DFT results

At the PET-MAD-S 1.6+D3(BJ) (machine-learned potential) level, AuScCl4 (C2/m) shows a lowest ω_opt(Γ) (< 0 if imaginary) of -113.0 cm⁻¹. According to DFT (PBEsol), Co3CdN (Pm-3m) has a calculated VBM–CBM gap of 0.0 eV. At the DFT (PBEsol) level, Tl2TaNbO6 (P4/mmm) (+3% [110] uniaxial strain) shows an avg. transverse strain ε_T of -0.850 %. At the RPBE level, ZrTiGe2 (Pmmn) shows a cell volume per atom of 18 A^3/atom. At the PBE+D3(BJ)-ATM level, ZrTiS2Se2 (P3m1) shows a lowest ω_opt(Γ) (< 0 if imaginary) of 32.64 cm⁻¹. At the GFN1-xTB (tight binding) level, Mo3ReSe8 (Pmm2) (remark: doubtful: it relaxed to a cell whose proportions differ from the given one's by over 8%) shows a cell volume per atom of 20 A^3/atom. At the MACE-MPA-0 (machine-learned potential) level, SmNiFeGa2 (I-4m2) (remark: not the ground state) shows a ΔE_f of -0.4 eV atom⁻¹. At the DFT (PBEsol) level, MgMn4O8 (R-3m) (no spin) shows an energy referenced to the solution from a ferromagnetic initial guess of 761.9 meV per Mn atom. According to DFT (r2SCAN), SnGeO4 (Imm2) has a configurational energy (Cmmm ordering taken as zero) of -0.961 meV/atom. At the DFT (PBE) level, Ba2TiSnO6 (P4/mmm) (+2% [001] uniaxial strain) shows a strain energy of 3.317 meV/atom and a σ_uniaxial (tensile > 0) of 3.836 GPa. According to PET-OMat-S (machine-learned potential), FeB-type titanium monosilicide (Pnma) (-1% [010] uniaxial strain) has a strain energy of 0.917 meV/atom and a σ_uniaxial (tensile > 0) of -1.903 GPa. According to DFT (PBEsol), LiCrF3 (P213) has a ΔE_f of -2.4 eV atom⁻¹. At the DFT (PBEsol) level, nickel monosilicide (NiSi) (Pmmn) (+2.4% [010] uniaxial strain) shows a cell length a of 2.889 Å, a cell parameter along the b axis of 3.350 Å, a c-axis length of 4.678 Å, a D_calc of 6.366 g/cc, an avg. NN distance r_NN of 2.333 Å and a shortest Si–neighbor distance in the first coordination shell of 2.333 Å. In experiments on NiSi (Pmmn), a = 3.021 Å (synchrotron powder XRD, on the paper's own axes). In experiments on unstrained NiSi (B31 (MnP type), Pnma), the density is 5.86 g/cm³. At the DFT (PBEsol) level, ZrNb5 (P2/m) (+0.75% [010] uniaxial strain) shows a density of states N(E) averaged over approximately E_F ± 0.2 eV of 1.507 states/eV per atom. At the PBE+D3(BJ) level, SnCdO2 (P4mm) shows a D_calc of 6.415 g/cc, an avg. NN distance r_NN of 2.221 Å, a cell length a of 3.968 Å, a c-axis length of 4.326 Å and a ⟨d_NN⟩ (Cd site, 4-fold coordination) of 2.243 Å. According to DFT (PBE), rock-salt AgCl (Fm-3m) has a calculated VBM–CBM gap of 0.9 eV. In experiments on AgCl (Fm-3m), the band gap is 3.3 eV (rock-salt, indirect). According to PBE0, PbCdS2 (P3m1) (at 4.5 GPa) has a calculated VBM–CBM gap of 2.2 eV. According to DFT (PBE), Co3Ni2Si10 (C2/m) (+1.5% [010] uniaxial strain) has a cell length a of 12.59 Å, a cell parameter along the b axis of 3.857 Å, a c-axis length of 9.278 Å, a D_calc of 4.888 g/cc, an avg. NN distance r_NN of 2.312 Å and a shortest Ni–neighbor distance in the first coordination shell of 2.331 Å. According to DFT-LDA, MnFeGe (P63/mmc) ((0001)-plane biaxial strain: +1%) has a net magnetic moment μ of 0.8 μB/atom. According to DFT-LDA, Pt4TeS3Se4 (P3m1) (remark: doubtful: it includes the strain energy of another functional's geometry) has a ΔE_f of -0.4 eV atom⁻¹. At the PET-OMat-S (machine-learned potential) level, Mn6AgAlC2 (P4/mmm) shows a ΔE_f of -0.1 eV atom⁻¹. At the DFT (PBEsol) level, LiTaO3 (R-3c) shows a harmonic average of the effective mass of holes over crystal directions of 1.706 m0. According to PBE+D4, AlGaP2 (P3m1) ((0001)-plane biaxial strain: +1%) has a CBM effective mass of 0.15 m0. According to DFT (PBEsol), InGa3O6 (Cm) ((100)-plane biaxial strain: -0.8%) has a strain energy of 0.743 meV/atom and a mean in-plane stress σ_∥ (positive = tensile) of -0.843 GPa.